Ga3Cl7 (Pna21): calculated and measured properties

Volume
- calculated, r2SCAN+rVV10: 26.38 Å³/atom
- experiment: 27.80 Å³/atom (diffraction)

Density
- calculated, r2SCAN+rVV10: 2.88 g/cm³
- experiment: 2.74 g/cm³